DFT results

CeLuPaO$_6$ (space group Imm2, #44) | r²SCAN+U | atomic volume: 12.8 Å³ per atom
Mg$_2$Nb$_3$F$_{15}$ (space group P2/m, #10) | r2SCAN | atomic volume: 16.7 Å³ per atom
orthorhombic SnS (space group Pnma, #62) | rev-vdW-DF2 | atomic volume: 24.4 Å³ per atom [observed: volume = 24.19 Å³/atom (diffraction)]
IrSbTe (space group Pca2$_1$, #29) | PBE | atomic volume: 22.7 Å³ per atom
sphalerite-type CuF | r²SCAN+rVV10 | atomic volume: 13.4 Å³ per atom
K$_2$LiVBr$_6$ (space group C2/m, #12) | r²SCAN+rVV10 | atomic volume: 28.3 Å³ per atom
TaRh$_2$B$_2$ (space group P3$_1$, #144) | PBE | atomic volume: 12.3 Å³ per atom
SrNiSn$_2$Sb (space group I4mm, #107) | r2SCAN | atomic volume: 24.9 Å³ per atom